Crystal & Space group & Case & experimental value & Method & Remark & Result \\
\hline
monoclinic Bi1 Sb3 Te6 & Cm, no. 8 & 2D form, layer count 1 & - & PBE+D3 & - & ionization energy 4.96 eV \\
B1 Ta1 & - & film, in (110) orientation,, thickness ~11 Å, Hf replacing the outermost Ta atoms & - & PBE & - & workfunction 3.66 eV \\
Ge1 I16 Pb6 Sn1 & - & 2D form & - & PBE & - & mixing energy relative to isostructural Pb3SnI8 and Pb3GeI8 sheets -0.093 meV/atom \\
GaInO3 & R32 & neutral Ga-on-In antisite, 40-atom cell & - & r2SCAN & - & average displacement of first-nearest-neighbor atoms away from the defect site -0.118 angstrom; maximum host-atom displacement 0.175 angstrom \\
alpha-GeTe & R3m & - & band gap = 0.6 eV (distorted rock salt) & HSE06 & doubtful & calculated largest spacing between adjacent energy levels near the Fermi level 0.913 eV; calculated HOMO-LUMO energy gap ΔE_HL 0.913 eV \\
trigonal Al5 As5 Ga1 P1 & P3m1, no. 156 & neutral P_Al defect (site 2 of 5), 36 atoms per supercell & - & PBE & - & average displacement of first-nearest-neighbor atoms away from the defect site 0.043 angstrom; maximum host-atom displacement 0.320 angstrom \\
hexagonal C2 W1 Zr1(11-20) surface & P-6m2, no. 187 & 6.2 Å thick film & - & PBEsol & - & surface energy per unit area 3.51 J m-2 \\
tetragonal Hf1 N3 Zr2 & I4/mmm, no. 139 & - & - & r2SCAN & doubtful: it includes the strain energy of another functional's geometry & E_f -1.99 eV atom⁻¹ \\
trigonal Te(0001) surface & - & 11.9 Å thick film & - & SevenNet-l3i5 (machine-learned potential) & - & surface energy per unit area 0.22 J m-2 \\
Ge1 Se1 & - & 2D form & - & vdW-DF-cx & - & calculated bandgap 1.17 eV \\
monoclinic I4 Mg1 Zn1 & P2/m, no. 10 & 2D form, 2 ML & - & LDA & - & calculated bandgap 1.85 eV \\
trigonal Ga4 S1 Te3 & P3m1, no. 156 & neutral S_Te defect (site 3 of 3), -2% biaxial (0001) strain, 32-atom supercell, elemental reference states & - & PBE+D3(BJ) & - & formation energy E_f -0.91 eV \\
orthorhombic Ge2 Ir1 Pt1 & Pmn2_1, no. 31 & - & - & MACE-MPA-0 (machine-learned potential) & - & incompressibility 164 GPa \\
cubic Al4 As3 Sb1 & P-43m, no. 215 & - & - & MACE-MPA-0 (machine-learned potential) & - & E_f -0.38 eV atom⁻¹ \\
orthorhombic Cu1 S2(1 0 0) surface & Pnnm, no. 58 & 4.7 Å thick film & - & PBE & - & average nearest-neighbor distance 2.130 angstrom; z_max − z_min of the slab's atomic positions 4.119 angstrom; minimum atomic pair distance r_min 2.049 angstrom \\
monoclinic S1 Se2 Sn2 Te1 & Pm, no. 6 & 2D form, layer count 1 & - & r²SCAN+D3(BJ) & - & cleavage energy 0.28 J m-2 \\